Computed values

tetragonal Al2PI2Br [I-42d, #122] by PBE0 => average volume per atom 32.0 Å³/atom
GaTi36O18 [P3m1] by LDA => average volume per atom 11.7 Å³/atom
hexagonal vanadium(II) selenide [P63/mmc, #194], treated as non-magnetic by r²SCAN+rVV10 => average volume per atom 15.4 Å³/atom [experiment: VSe (P63/mmc): volume 16.59 Å³/atom (diffraction)]
chalcopyrite BeSiAs2 [I-42d, #122] by r²SCAN => average volume per atom 19.0 Å³/atom
tetragonal silver gallium disulfide by HSE06+D3 => average volume per atom 20.9 Å³/atom [experiment: volume 21.15 Å³/atom (diffraction)]
monoclinic Hf5GaLa3Se3S10 [C2/m, #12] by r²SCAN => average volume per atom 23.4 Å³/atom
monoclinic tribarium tungstate [Cc, #9] by r²SCAN => average volume per atom 16.4 Å³/atom
Li8Ti12B32F [R3m] by r²SCAN => average volume per atom 9.4 Å³/atom
AsO2 [C2/c] by r²SCAN+rVV10 => average volume per atom 10.3 Å³/atom [experiment: AsO2 (Pnma): volume 13.63 Å³/atom (diffraction)]
tetragonal Al2Ir5NiSc6CsTe2 [P-4m2, #115] by r²SCAN => average volume per atom 21.0 Å³/atom
monoclinic BiNa2KO4 [P2/c, #13] by r²SCAN+rVV10 => average volume per atom 14.8 Å³/atom
Sr8Ag3Te10 [P-3m1] by r²SCAN => average volume per atom 35.1 Å³/atom
Ga2Te3 [P42/mnm] by r²SCAN+rVV10 => average volume per atom 31.9 Å³/atom
CdS [P63/mmc] by r²SCAN+rVV10 => average volume per atom 20.1 Å³/atom [experiment: CdS (F-43m): volume 24.81 Å³/atom (diffraction)]
triclinic TiIn3Mn3SbO12 [P1, #1] by r²SCAN+U => average volume per atom 11.9 Å³/atom
tetragonal InNaSe2 [I41/amd, #141] by r²SCAN+rVV10 => average volume per atom 23.7 Å³/atom [experiment: InNaSe2 (R-3m): volume 23.79 Å³/atom (diffraction)]